First-principles data

We ran hybrid DFT (HSE06) on a substitutional zirconium impurity at the niobium site (7-fold site) in orthorhombic niobium boride Nb$_2$B$_3$ (space group Cmcm, no. 63) (25% Zr) and found that its density of states within about 0.4 eV of the Fermi energy is 0.224 states/eV per atom.

When monoclinic La$_3$NTeSe (space group P2$_1$/m, no. 11) is calculated with DFT (PBEsol), the bulk elastic modulus is 49 GPa.

When Cd2Hg2ZnSe4S (space group Cm) is calculated with DFT (r2SCAN), the conduction-band effective mass is 0.05 m₀.

We ran DFT (PBEsol) on a Se-for-Te substitution (Se$_{Te}$) in Ba$_2$CuO$_6$Te (space group I4/mmm) (1/4 substitution) (remark: doubtful: the moment doesn't fit the electron count, so bands are partly filled on this k-mesh) and found that its density of states within about 0.4 eV of the Fermi energy is 0.320 states/eV per atom, its spin polarisation near the Fermi level is -26.10 %, its net spin magnetisation per cell is 3.321 μ_B and its max. atomic spin moment m$_s$ is 0.540 μ_B.

When the (010) facet of monoclinic yttrium scandium oxide YScO$_4$ (space group Cm, no. 8) (8.9 Å film) is calculated with hybrid DFT (HSE06), the electron affinity χ is 1.2 eV.

We ran hybrid DFT (HSE06) on orthorhombic La$_2$Pd$_2$SiGe$_3$ (space group Amm2, no. 38) and found that its theoretical bandgap energy is 0.0 eV.

We ran HSEsol on a (0001)-oriented slab of intermetallic Pt$_3$Au$_2$ (about 12 Å thick ({111} on the underlying cubic axes)) and found that its theoretical bandgap energy is 0.0 eV.

When the neutral scandium vacancy in rhombohedral LuScB$_2$O$_6$ (space group R$\bar{3}$, no. 148) (40-atom cell, from the pure elements) is calculated with SevenNet-0 (machine-learned potential), the ΔE$_f$ is 13.7 eV.

We ran hybrid DFT (HSE06) on a substitutional titanium impurity at the zirconium site in hexagonal intermetallic ZrCu$_2$Ga (space group P6$_3$/mmc, no. 194) (1 in 8) and found that its substitutional energy is 0.8 eV.

When the (100) surface of MgNi5 (space group Cmmm) (10.7 Å film) is calculated with DFT (PBEsol), the density of states within about 0.2 eV of the Fermi energy is 1.437 states/eV per atom, the spin polarisation near the Fermi level is -66.16 % and the max. atomic spin moment m$_s$ is 0.640 μ_B.

When tetragonal intermetallic Co$_3$ZnGa$_2$ (space group P4/mmm, no. 123) is calculated with DFT (PBEsol), the density of states within about 0.4 eV of the Fermi energy is 0.616 states/eV per atom, the G$_{Hill}$ is 96.96 GPa, the E$_{VRH}$ is 249.8 GPa, the elastic modulus C$_{11}$ is 278.1 GPa, the elastic modulus C$_{12}$ is 157.7 GPa and the elastic modulus C$_{13}$ is 154.5 GPa.

When a substitutional bismuth impurity at the yttrium site in orthorhombic yttrium tantalum nitride YTaN$_2$ (space group Pnma, no. 62) (1 in 8) is calculated with DFT (r2SCAN), the substitutional energy is 6.8 eV.

When the (001) facet of monoclinic zinc antimonide ZnSb$_2$ (space group P2$_1$/c, no. 14) (4.3 Å film) is calculated with r2SCAN+D3(BJ)+SOC (remark: doubtful: it includes the strain energy of another functional's geometry), the E$_{surf}$ is 0.6 J/m^2.

When orthorhombic titanium niobium tantalum carbide Ti$_5$NbTa$_2$C$_6$ (space group Amm2, no. 38) is calculated with hybrid DFT (HSE06), the density of states within about 0.4 eV of the Fermi energy is 0.231 states/eV per atom and the enthalpy of mixing ΔH$_{mix}$ from the Cmcm end members Ti$_3$TaC$_3$ and Nb$_3$TaC$_3$ is -17.96 meV per atom.

When monoclinic CuAgCdSnSe$_4$ (space group C2, no. 5) is calculated with PET-OMat-S (machine-learned potential), the enthalpy of mixing ΔH$_{mix}$ from the I$\bar{4}$2m end members Cu$_2$CdSnSe$_4$ and Ag$_2$CdSnSe$_4$ is -0.891 meV per atom.

We ran DFT (PBEsol) on orthorhombic potassium gold oxide KAuO$_2$ (space group Cmcm, no. 63) and found that its volume per atom is 19 Å³ per atom. Measurements on KAuO2 (Pmmm) find a volume of 15.75 Å³/atom (diffraction).